DFT results

When TaS2 (P63/mmc) is measured, the formation enthalpy is -354 kJ/mol (powder, Kubaschewski's thermochemical tables). With PET-OMat-S (machine-learned potential), we obtain for 1T-TaS₂ (remark: doubtful: it includes the strain energy of another functional's geometry) an E_form of -1.02 eV atom⁻¹.